DFT results

At the HSE06 level, ZrTiP2O (C2/m, monoclinic) shows an E_f of -1.64 eV/atom.
According to PET-OMat-S (machine-learned potential), Ga5Al3Sb4As4 (Amm2, orthorhombic) has a volume per atom of 26.8 Å³/atom.
According to PBEsol, SrCa4CdSe6 (C2/m, monoclinic) has a bulk elastic modulus of 53 GPa.
According to OFR2, Pt6SnPb5 (R32, rhombohedral) (-0.75% equibiaxial strain in (0001)) has a DOS within ~0.4 eV of EF of 0.441 states/eV per atom, a strain energy Es of 1.691 meV per atom and an avg. in-plane stress (+ = tension) of -1.587 GPa.
According to r²SCAN, K3LiO2 (Pn-3m, cubic) has a harmonic mean of the directional hole effective masses of 4.084 m_0.
In experiments on unstrained GeO2 (rutile, P42/mnm), the band gap is 4.68 eV (10 K, optical absorption). At the PBE0 level, rutile germanium dioxide (P42/mnm, tetragonal) (+2% equibiaxial strain in (110)) shows a calculated lowest direct band-gap energy E_dir of 3.857 eV.
At the HSE06 level, In3GaNAs3 (Cm) shows an E_f of -0.08 eV/atom.
At the PBEsol level, NaBaTa2O6 (P4/mmm, tetragonal) (remark: without LO-TO splitting) shows a highest phonon wavenumber at q = 0 (without LO–TO splitting) of 776 cm⁻¹.
According to Stillinger-Weber (force field), Cd7HgTe8 (P3m1, trigonal) has a single-crystal elastic constant C44 of 17.42 GPa, a Poisson's ratio νH in the Hill approximation of 0.304, a longitudinal wave velocity of the polycrystalline aggregate of 3.332 km/s, a speed of sound (shear waves, polycrystal) of 1.768 km/s and a Debye temperature (elastic) of 181.7 K.
Measurements on unstrained W (β, Pm-3n) find a band gap of 0 eV (a metal, no gap). At the r²SCAN level, A15 tungsten ((001) plane strained biaxially by +1.5%, remaining dimensions unchanged) shows a calculated band-gap energy of 0.00 eV.
According to PBEsol, MgInGa4O8 (F-43m, cubic) has a DOS within ~0.4 eV of EF of 0.091 states/eV per atom, a shear modulus (VRH average) of 58.98 GPa, a Young's modulus (Voigt–Reuss–Hill average) of 158.4 GPa, a single-crystal elastic constant C11 of 219.5 GPa, a single-crystal elastic constant C12 of 141.7 GPa and a single-crystal elastic constant C44 of 77.95 GPa.
At the r²SCAN level, TaNb3V2C3 (P3m1, trigonal) shows a DOS within ~0.2 eV of EF of 0.382 states/eV per atom.
According to PET-OMat-S (machine-learned potential), ThTlInF6 (P-6, hexagonal) (-1.5% equibiaxial strain in (0001)) has a lowest optical-branch frequency at the BZ center (negative for an imaginary mode) of 11.61 cm⁻¹.
According to optB86b-vdW, YbHgSn (P63mc, hexagonal) (-1% equibiaxial strain in (0001)) (remark: doubtful) has a DOS within ~0.2 eV of EF of 0.172 states/eV per atom.
At the r²SCAN level, Sr2RuGa (R3m, rhombohedral) (remark: doubtful) shows a mean Fermi velocity ⟨vF⟩ of 3.427 10⁵ m/s.
According to r²SCAN, CaCoPtO6 (P312, trigonal) (lattice parameters set to CaIrPtO6 values) has a DOS within ~0.2 eV of EF of 0.474 states/eV per atom and an electron spin polarization in an energy window around EF of -96.76 %.
At the r2SCAN+rVV10 level, Ge2P2Te5 (P-3m1, trigonal) shows a volume per atom of 26.2 Å³/atom.
At the r2SCAN+D3(BJ) level, SnS2 (tin disulfide) (R-3m, rhombohedral) (-1.6% equibiaxial strain in (0001)) shows a strain energy Es of 6.233 meV per atom and an avg. in-plane stress (+ = tension) of -2.787 GPa.
At the r²SCAN level, Ta5Pb (Cmmm, orthorhombic) shows a density of 16.38 g/cm3, an average nearest-neighbor distance of 2.850 angstrom, a cell parameter a of 4.659 angstrom, a unit-cell parameter b of 13.79 angstrom, a unit-cell parameter c of 3.508 angstrom and a ⟨dNN⟩ (Pb site, 14-fold coordination) of 3.114 angstrom.
According to DSH+SOC, half-Heusler TiPtGe (F-43m, cubic) (+3% equibiaxial strain in (110)) has a calculated band-gap energy of 1.07 eV.
According to PBEsol, Ta4ZnAlN2 (P-6m2, hexagonal) has a single-crystal elastic constant C33 of 331.1 GPa, a single-crystal elastic constant C44 of 128.9 GPa, a Poisson's ratio νH in the Hill approximation of 0.319, a longitudinal wave velocity of the polycrystalline aggregate of 5.162 km/s, a speed of sound (shear waves, polycrystal) of 2.664 km/s and a Debye temperature (elastic) of 372.4 K.
At the rSCAN level, TiRh2 (Cmmm, orthorhombic) shows a DOS within ~0.2 eV of EF of 0.643 states/eV per atom.
According to PBEsol, BeCd2SSe2 (P3m1, trigonal) has a volume per atom of 18.7 Å³/atom.
According to r²SCAN, YAgCuIn (F-43m) has a DOS within ~0.2 eV of EF of 0.332 states/eV per atom, a mean Fermi velocity ⟨vF⟩ of 7.451 10⁵ m/s, an intraband plasma frequency ωp (isotropic average) of 4.944 eV and a ρ × λ (directional average) of 15.45 10⁻¹⁶ Ω m².
At the PBEsol level, Cs2Pb2I3Cl2Br (Amm2, orthorhombic) shows a calculated band-gap energy of 1.51 eV.
At the MS0 level, Ti6C (P-31m) shows a DOS within ~0.2 eV of EF of 0.622 states/eV per atom.
According to HSE06+D3(BJ), MgNbVO2F8 (Cm, monoclinic) has a volume per atom of 14.8 Å³/atom.
According to r2SCAN+rVV10, CuSiSO2 (Pmc21) (remark: doubtful: the k-mesh, or the interpolation on it, may be too coarse) has a magnetic moment per atom of 0.08 μB per atom.
At the MS2 level, TaRh (P4/mmm, tetragonal) shows an E_f of -0.48 eV/atom.
According to PBEsol, Ta3NbAs4O4 (P1, triclinic) has a density of 9.034 g/cm3, an average nearest-neighbor distance of 2.195 angstrom, a cell parameter a of 5.468 angstrom, a unit-cell parameter b of 5.643 angstrom, a unit-cell parameter c of 6.051 angstrom and a ⟨dNN⟩ (As site, 4-fold coordination) of 2.678 angstrom.
At the PET-OMAD-S (machine-learned potential) level, K2CdBr2Cl2 (C2/m, monoclinic) (-1.5% equibiaxial strain in (001)) shows a volume per atom of 29.4 Å³/atom.
According to HSE06, LaPtAs (I41md, tetragonal) (+1.5% equibiaxial strain in (110)) has a DOS within ~0.2 eV of EF of 0.330 states/eV per atom, a strain energy Es of 5.783 meV per atom and an avg. in-plane stress (+ = tension) of 2.669 GPa.